Within DFT-r2SCAN, CrB-type IrTh(010) surface is found to have an electron work function of 3.85 eV. Experimentally, Bi2S3 (Pnma) has a volume of 25.36 Å³/atom (diffraction). bismuth trisulfide (Bi<sub>2</sub>S<sub>3</sub>) in Pnma, No. 62 was studied in HSE06+D3, where its mean atomic volume equals 23.6 Å³ per atom. Within DFT-r2SCAN, PtThGe(311) surface in F-43m, No. 216 (remark: may be polar) is found to have a specific surface energy of 1.47 J/m^2. TiHf<sub>2</sub>C<sub>3</sub> in P-3m1, No. 164 was studied in DFT-r2SCAN, where its bulk elastic modulus equals 247 GPa. V<sub>15</sub>IrTiMg<sub>31</sub>O<sub>72</sub> in P3, No. 143 was studied in DFT-r2SCAN, where its magnetization M equals 0.00 μB/atom. Sn<sub>3</sub>InCd<sub>4</sub>Ag<sub>7</sub>EuTe<sub>12</sub>S<sub>4</sub> in P1, No. 1 was studied in r2SCANh, where its density equals 5.69 g/cc and its formation energy ΔE<sub>cp</sub> relative to the most competing phases equals 92 meV/atom. Within r2SCAN+U, CrCaSrF<sub>7</sub> in Pnma, No. 62 is found to have a modulus of rigidity (G) of 28 GPa and a Young's modulus of elasticity of 73 GPa. As measured, NiSb2O6 (tetragonal trirutile, P42/mnm) has a band gap of 3.2 eV (powder, nanostructure, UV-vis absorption). Within r2SCAN+U, rosiaite-type nickel(II) antimonate in P-31m, No. 162 is found to have a calculated minimum direct band gap of 2.85 eV. Within DFT-HSE06, Cu<sub>2</sub>KSiS<sub>4</sub> in Pbcm, No. 57 is found to have a calculated energy band gap of 1.03 eV. ReTaO<sub>6</sub>(01-15) surface in R3, No. 146 was studied in DFT-r2SCAN, where its specific surface energy equals 0.84 J/m^2. Fe<sub>5</sub>AsTe<sub>3</sub> in P4mm, No. 99 was studied in DFT-r2SCAN, where its bulk elastic modulus equals 43 GPa. Within DFT-HSE06, ReNaN<sub>2</sub> in P-6m2, No. 187 is found to have a calculated energy band gap of 0.69 eV. Within DFT-r2SCAN, Ta5Si3B in P63/mcm is found to have a bulk elastic modulus of 235 GPa. Be<sub>3</sub>ZnCd<sub>4</sub>S<sub>8</sub>(12-1) surface in C2, No. 5 was studied in r2SCAN+rVV10, where its specific surface energy equals 0.65 J/m^2. Within DFT-r2SCAN, Hf4Zr16O37S in P1 is found to have a bulk elastic modulus of 189 GPa. Ga<sub>8</sub>CuLi<sub>7</sub>S<sub>16</sub> in P-4, No. 81 was studied in r2SCAN+rVV10, where its modulus of rigidity (G) equals 26 GPa and its Young's modulus of elasticity equals 67 GPa. AgCsTe(001) surface in Pmma, No. 51 was studied in r2SCAN+rVV10, where its VBM depth below vacuum equals 3.61 eV. As measured, Ga3Hf (I4/mmm) has a formation enthalpy of -169.6 kJ/mol (298 K, direct synthesis calorimetry). Within DFT-r2SCAN, D022 Ga<sub>3</sub>Hf is found to have a formation energy from the elements of -0.41 eV per atom. Within DFT-r2SCAN, Ga<sub>2</sub>Pt<sub>3</sub>K in P6/mmm, No. 191 is found to have a formation energy from the elements of -0.63 eV per atom. The (113) surface of OsIr2 in P4/mmm was studied in r2SCAN+rVV10, where its electron work function equals 5.50 eV. GdFeIn12Se21 in P1 was studied in r2SCAN+rVV10, where its mean atomic volume equals 26.3 Å³ per atom. Within DFT-r2SCAN, WBa<sub>3</sub>N<sub>4</sub> in Pbca, No. 61 is found to have a formation energy from the elements of -1.14 eV per atom. Within DFT-HSE06, Ga<sub>2</sub>MgLuSrSe<sub>6</sub>F in P312, No. 149 is found to have a calculated minimum direct band gap of 3.08 eV. Within DFT-HSE06, VAlZnO<sub>5</sub> in Pnnm, No. 58 is found to have a calculated minimum direct band gap of 3.68 eV.